DFT results

At the optB88-vdW level, a sheet of HfTaSe4 (P2/m) (2 layers) shows a computed bandgap of 0.00 eV. According to r2SCAN, the (0 1 0) surface of NbTiZrN$_{3}$ (Imm2, No. 44) (6.6 Å film) has a D(E) averaged from about 0.2 eV below to about 0.2 eV above E$_{F}$ of 0.359 states/eV per atom. According to PBE, the (1 0 0) surface of CrCoSi$_{2}$ (P2$_{1}$, No. 4) (4.6 Å film) has a computed bandgap of 0.00 eV. According to rev-vdW-DF2, a sheet of FeI2 (P-3m1) (2 layers) has a D(E) averaged from about 0.2 eV below to about 0.2 eV above E$_{F}$ of 1.105 states/eV per atom, an electron spin polarization in an energy window around E$_{F}$ of -96.61 % and a largest local spin magnetic moment μ$_{spin}$ of 3.361 μ_B. At the LDA level, the (1 1 0) surface of InSc$_{2}$N$_{3}$ (I4/mmm, No. 139) (6.9 Å film) shows an E$_{vac}$ − E$_{VBM}$ of 4.29 eV. According to rev-vdW-DF2, the (10$\bar{1}$0) surface of ordered Mg$_{0.5}$Zn$_{0.5}$O (R$\bar{3}$m, No. 166) (5.2 Å film) has an E$_{vac}$ − E$_{VBM}$ of 4.24 eV. At the PBEsol level, a nitrogen dopant on an oxygen site (site 2 of 3) in HgZn$_{2}$Mg$_{3}$O$_{6}$ (C2, No. 5) (1 in 18) shows a total magnetic moment per cell of 1 μ_B and a largest local spin magnetic moment μ$_{spin}$ of 0.425 μ_B. When Al4Eu (I4/mmm) is measured, the saturation moment per atom is 1.4 μB (tetragonal BaAl4-type, single crystal, 1.8 K, magnetisation isotherms up to 7 T). According to PBEsol, Al$_{4}$Eu (I4/mmm, No. 139) has a magnetic moment per atom of 1.39 μB per atom. According to revPBE, a cobalt dopant on an iron site in Ni$_{2}$PdPt$_{3}$Fe$_{2}$ (Cmmm, No. 65) (25% Co) has a D(E) averaged from about 0.4 eV below to about 0.4 eV above E$_{F}$ of 1.023 states/eV per atom, an electron spin polarization in an energy window around E$_{F}$ of -58.06 %, a total magnetic moment per cell of 17.96 μ_B and a largest local spin magnetic moment μ$_{spin}$ of 3.281 μ_B. At the LDA level, BiSb$_{3}$Te$_{6}$ (Cm, No. 8) (remark: doubtful: it includes the strain energy of another functional's geometry) shows a heat of formation of -0.14 eV atom⁻¹. At the LDA level, the (100) surface of Pb6S3Se2Te (C2/m) (19.2 Å film) shows an E$_{vac}$ − E$_{VBM}$ of 4.59 eV. At the PBE level, the (1 1 0) surface of FeTi (Pm$\bar{3}$m, No. 221) (12.4 Å film) (remark: doubtful) shows a workfunction of 4.41 eV. According to PBEsol, a (101) film of ZnGa2S4 (about 9 Å thick (on the ordered crystal's own axes)) (remark: doubtful) has a nearest-neighbor distance averaged over all atoms of 2.221 angstrom and a thickness between the outermost atoms of 8.380 angstrom. At the PBE level, a silicon dopant on a phosphorus site (site 1 of 3) in NaGe$_{3}$P$_{3}$ (Pmc2$_{1}$, No. 26) (1 in 12) shows a substitution energy of 1.38 eV. According to HSEsol, the (1 0 0) surface of FeMgF$_{4}$ (Cmmm, No. 65) (10.0 Å film) has a magnetic moment per atom of 0.67 μB per atom. At the LDA level, a neutral missing oxygen atom (site 6 of 6) in ordered Hf$_{0.75}$Zr$_{0.25}$O$_{2}$ (Pmm2, No. 25) (24-atom cell, from the pure elements) (remark: doubtful: it includes the strain energy of another functional's geometry) shows a formation energy of 6.80 eV. According to PBE, ordered La$_{2}$Hf$_{0.5}$Ti$_{1.5}$O$_{7}$ (R$\bar{3}$m, No. 166) has a heat of formation of -3.36 eV atom⁻¹. According to PBE+D3(BJ), a neutral missing sulfur atom in NbSSe (P$\bar{6}$m2, No. 187) (24-atom cell) (remark: doubtful) has a D(E) averaged from about 0.4 eV below to about 0.4 eV above E$_{F}$ of 0.590 states/eV per atom. According to PBE, the (0001) surface of Mo$_{2}$Nb (P$\bar{3}$m1, No. 164) (11.2 Å film) has a D(E) averaged from about 0.2 eV below to about 0.2 eV above E$_{F}$ of 0.903 states/eV per atom. At the PBEsol level, the (001) surface of orthorhombic BaBr2 (Pnma) (14.8 Å film) shows an E$_{vac}$ − E$_{VBM}$ of 6.25 eV. According to PBE, Co2AlO4 (Fd-3m) has a volume of 10.0 Å³ per atom. At the PBEsol level, Sn$_{2}$SiGe$_{3}$ (P3m1, No. 156) shows a heat of formation of 0.07 eV atom⁻¹. At the LDA level, a neutral missing oxygen atom (site 6 of 6) in Ti$_{3}$NbO$_{8}$ (Pmm2, No. 25) (24-atom cell, from the pure elements) (remark: doubtful: it includes the strain energy of another functional's geometry) shows a formation energy of 6.07 eV. At the LDA+U level, a nitrogen dopant on an oxygen site (site 3 of 5) in titanium(IV) oxide (TiO$_{2}$) (C2, No. 5) (1 in 16) shows a total magnetic moment per cell of 1 μ_B and a largest local spin magnetic moment μ$_{spin}$ of 0.820 μ_B. At the RPBE level, the (0 1 0) surface of AuCoSe$_{4}$ (P2$_{1}$/c, No. 14) (9.0 Å film) shows a workfunction of 4.85 eV. According to PBEsol, a neutral missing aluminum atom in D019 yttrium trialuminide (P6$_{3}$/mmc, No. 194) (24-atom cell) has a D(E) averaged from about 0.4 eV below to about 0.4 eV above E$_{F}$ of 0.413 states/eV per atom. At the LDA level, a nanosheet of GeSn$_{2}$S$_{3}$Se$_{3}$ (Cm, No. 8) (2 layers) (remark: doubtful) shows an E$_{vac}$ − E$_{VBM}$ of 5.95 eV. At the PBE level, the (110) surface of MoOS (F-43m) (7.8 Å film) shows a computed bandgap of 0.00 eV. According to r2SCAN, the (1 1 1) surface of Pt$_{3}$Gd (Pm$\bar{3}$m, No. 221) (7.1 Å film) has a magnetic moment per atom of 1.76 μB per atom. According to PET-OMat-S (machine-learned potential), ordered Mg$_{0.2}$Zn$_{0.8}$S (R3m, No. 160) has a lowest optical phonon frequency at Γ (imaginary shown as negative) of 45.46 cm-1. At the PBE level, ordered FeSn$_{0.125}$Ge$_{0.125}$Si$_{0.75}$ (R3, No. 146) shows a D(E) averaged from about 0.4 eV below to about 0.4 eV above E$_{F}$ of 0.734 states/eV per atom, an electron spin polarization in an energy window around E$_{F}$ of -43.98 %, a largest local spin magnetic moment μ$_{spin}$ of 1.789 μ_B and a ΔE$_{mix}$ vs. R3 Fe$_{4}$GeSi$_{3}$ and R3 Fe$_{4}$SnSi$_{3}$ of 1.113 meV atom⁻¹. At the r2SCAN level, a chlorine dopant on a tellurium site in NiTeSe (P3m1, No. 156) (1 in 9) shows a D(E) averaged from about 0.4 eV below to about 0.4 eV above E$_{F}$ of 0.458 states/eV per atom.